PET-MAD-S 1.6+D3(BJ) (machine-learned potential) gives HfRuI6 (P-31m, trigonal) a volume of 35 Å³/atom.
DFT-LDA predicts that r-BN (ε_[11-20] = +1%, uniaxial) has a volume of 9 Å³/atom. When unstrained BN (F-43m) is measured, the volume is 5.91 Å³/atom (diffraction).
GGA-PBEsol predicts that CsGaSe2 (C2/c, monoclinic) (pressurized to 0.5 GPa) has a volume of 32 Å³/atom.
r2SCAN+D3(BJ) predicts that t-Se (-1% (0001) biaxial strain) has a volume of 27 Å³/atom. Experimentally, unstrained Se (P3121) has a volume of 26.10 Å³/atom (diffraction).